{"compound": "Cl", "space_group": "Cmce", "system": "at 6 GPa", "method": "rev-vdW-DF2", "calculated bandgap [eV]": 1.97}
{"compound": "CdPt2Mn", "space_group": "P4/mmm, no. 123", "method": "HISS", "calculated bandgap [eV]": 0.00}
{"compound": "TiSSe", "system": "sheet, +2% uniaxial strain in its plane, at right angles to a shortest lattice vector", "method": "WC", "calculated bandgap [eV]": 0.00}
{"compound": "AlIn5As4Sb2", "space_group": "Pmm2, no. 25", "system": "sheared by +1.8% between the [010] and [100] axes", "method": "TM", "remark": "doubtful: the gap is so narrow that the bands may be crossed or inverted", "calculated bandgap [eV]": 0.07}
{"compound": "HoNaO2", "space_group": "R-3m, no. 166", "method": "PBEsol+U", "calculated bandgap [eV]": 3.85}
{"compound": "ZrI2", "space_group": "P-3m1", "method": "HSE06+D3(BJ)", "calculated bandgap [eV]": 0.00, "measured": "ZrI2 (α (β-MoTe2 type), P21/m): band gap = 0.1 eV (approximate, electrical)"}
{"compound": "Ir8Fe3", "space_group": "C2/m, no. 12", "method": "HSE06 hybrid DFT", "calculated bandgap [eV]": 0.00}
{"compound": "C8H5IN4", "space_group": "P-1, no. 2", "system": "P = 3 GPa", "method": "DD-RSH-CAM", "calculated bandgap [eV]": 4.49}
{"compound": "Sn2Cu4La", "space_group": "I4/mcm, no. 140", "system": "using the SrCu4Sn2 cell parameters", "method": "HISS", "calculated bandgap [eV]": 0.00}
{"compound": "NiCr3Si4", "space_group": "R3, no. 146", "method": "DFT (PBEsol)", "calculated bandgap [eV]": 0.00}
{"compound": "sodium hexafluorohafnate(IV)", "space_group": "Immm, no. 71", "method": "r²SCAN+SOC", "calculated bandgap [eV]": 7.04}
{"compound": "PtTiSr2O6", "space_group": "Fm-3m, no. 225", "method": "HSE06 hybrid DFT", "calculated bandgap [eV]": 2.66}
{"compound": "CuLa", "space_group": "P6_3/mmc, no. 194", "method": "HSEsol", "calculated bandgap [eV]": 0.00}
{"compound": "C7H6N2O8", "space_group": "C2", "method": "HISS", "calculated bandgap [eV]": 3.76}
{"compound": "C4H8N2O2Se", "space_group": "P-1, no. 2", "system": "P = 3 GPa", "method": "HISS", "calculated bandgap [eV]": 3.41}
{"compound": "MoP2", "space_group": "Cmc21", "system": "at 6 GPa", "method": "rev-vdW-DF2", "calculated bandgap [eV]": 0.00, "measured": "MoP2 (orthorhombic Cmc21) at ambient pressure: band gap = 0 eV (metallic, no gap)"}